WSTe in P3m1
functional: r2SCAN+rVV10
lowest optical phonon at the zone centre (negative if imaginary): 19.68 cm⁻¹

Cd₅OS₄ in I4̄m2, #119
functional: PET-OMAD-S (machine-learned potential)
bulk modulus: 67 GPa

Cs₂NaAsCl₆ in Fm3̄m, #225
functional: WC
highest zone-centre vibration of the computed cell: 286.6 cm⁻¹

Sb2O3 in P31c
functional: r²SCAN
remark: without LO-TO splitting
highest zone-center phonon frequency: 659 cm⁻¹
observed: Sb2O3 (Pccn): highest zone-centre phonon 683.3 cm⁻¹ (powder, Raman)

CdZn₄S₃Te₂ in R3m, #160, at 4 GPa
functional: WC
calculated band gap: 0.4 eV

NiAu2In in P4/mmm, on the lattice of PdAu2In
functional: PBEsol+SOC
density of states within about 0.2 eV of the Fermi level: 0.607 states/eV per atom
largest spin moment on one atom: 0.001 μB

GaAl2NP2 in P3m1
functional: mBJ
mean electron effective mass: 0.27 electron masses

silver indium diselenide in R3̄m, #166, +1.5% biaxial strain in the (11-20) plane
functional: LDA
remark: without LO-TO splitting
highest zone-center phonon frequency: 168 cm⁻¹
observed: unstrained AgInSe2 (I-42d): highest zone-centre phonon 219 cm⁻¹ (single crystal, polarised far-infrared reflectivity at room temperature)

In₄GeSb₂S in I4̄2m, #121
functional: HSE06
calculated smallest direct gap: 0.251 eV

Mg₄RhCu in I422, #97, +6.75% shear strain between [110] and [001]
functional: optB88-vdW
density of states within about 0.2 eV of the Fermi level: 0.270 states/eV per atom

Ru₇Rh in P6̄m2, #187
functional: vdW-DF2
volume: 15 Å³ per atom

Sn₄Si₃C in P3m1, #156, +2.25% biaxial strain in the (0001) plane
functional: LDA
volume: 24 Å³ per atom

Y₂La₂ON₃ in Pm, #6
functional: PBEsol
remark: without LO-TO splitting
highest zone-center phonon frequency: 494 cm⁻¹

sodium hydroselenide in R3m, #160
functional: PBEsol
density: 3.023 g/cm³
mean distance to the nearest neighbour: 1.886 Å
lattice constant a: 4.622 Å
lattice constant c: 9.170 Å
mean distance from the Na site to its 3 nearest neighbours: 2.671 Å

lutetium monotelluride in P6̄m2, #187
functional: AM05
calculated band gap: 0.0 eV

TiZnIn₂ in P4/mmm, #123
functional: HSE06
remark: doubtful
mean Fermi velocity: 7.177 10⁵ m/s